Calculated properties

HgAs2O6 (space group #162) by PET-OMat-S (machine-learned potential) => average volume per atom 12 Å³ per atom; vs measured: volume 11.28 Å³/atom (293 K, diffraction)
SnZrSe2Te2, two-dimensional structure by r2SCAN meta-GGA (remark: doubtful) => near-Fermi-level density of states (DOS, window half-width ≈ 0.2 eV) 0.156 states/eV per atom